Calculated properties

NaAgH₂O₂ (Pma2); HSE06@PBE; theoretical electronic band gap: 2.74 eV
NiTe₂ (P6₃/mmc); PBE+D3(BJ); V/N: 22.5 Å3/atom [measured: NiTe2 (P-3m1): volume 22.94 Å³/atom (diffraction)]
MnSnSe₃ (R3), uniaxial strain ∥ [0001]: -2%; PBE; V/N: 24.5 Å3/atom
antiperovskite Fe₃PdN, +2.4% biaxial strain parallel to (001), zero out-of-plane strain; PBE; N(E) within ~0.2 eV of E_F: 0.858 states/eV per atom; spin polarisation of the electronic states near the Fermi level: -73.41 %; maximum spin magnetic moment on a single atom: 2.717 Bohr magnetons; direction-averaged in-plane stress σ_ip (positive for tension): 9.244 GPa
TiSiO₄ (Cmmm), ε_biax = +0.8% in the (001) plane; PBE; theoretical electronic band gap: 1.08 eV
Ti₂Pt₂GeSi (Pmn2₁), uniaxial strain ∥ [010]: -1%; PBEsol; theoretical electronic band gap: 0.00 eV
TiMoS4 (P-6m2), +1.5% biaxial strain in the (0001) plane; r2SCAN+D3(BJ); ε_zz (z normal to the (0001) plane): -0.538 %
GeHfO₄ (F4̄3m); PBE; bulk elastic modulus: 97 GPa [measured: GeHfO4 (I41/a): bulk modulus 242 GPa]